DFT results

ZrTi7N8 in C2/m / PET-OMat-S (machine-learned potential) / mean atomic volume: 10 Å³/atom
CoGeIrSi in Pmn2₁ / MACE-MPA-0 (machine-learned potential) / mean atomic volume: 14 Å³/atom
N₂TaW in P3m1 / SevenNet-0 (machine-learned potential) / mean atomic volume: 11 Å³/atom
BiFeTe₂Zr₂ in P-4m2, biaxial ε_∥ = +3%, (001) plane / PBEsol / mean atomic volume: 23 Å³/atom
MoS₂Se₂Ta in P-6m2 / PBE+D3(BJ) / mean atomic volume: 19 Å³/atom
BaO₆RuSrTi in I-4m2 / MACE-MPA-0 (machine-learned potential) / mean atomic volume: 13 Å³/atom
C₄Ta₂TiV in P2/m, biaxial ε_∥ = +2%, (010) plane / PET-OMAD-S (machine-learned potential) / mean atomic volume: 10 Å³/atom
AlLa₂O₆Y in P3m1 / SCAN / mean atomic volume: 14 Å³/atom
Cs2SnI6 in Fm-3m / r2SCAN+SOC / mean atomic volume: 46 Å³/atom; vs expt.: volume = 43.67 Å³/atom (293 K, diffraction)
OSSn in P3m1 / rev-vdW-DF2 / mean atomic volume: 18 Å³/atom
S₅TaV in Amm2 / SevenNet-0 (machine-learned potential) / mean atomic volume: 24 Å³/atom
NiPS₃ in C2/m, biaxial ε_∥ = -1%, (001) plane / LDA / mean atomic volume: 17 Å³/atom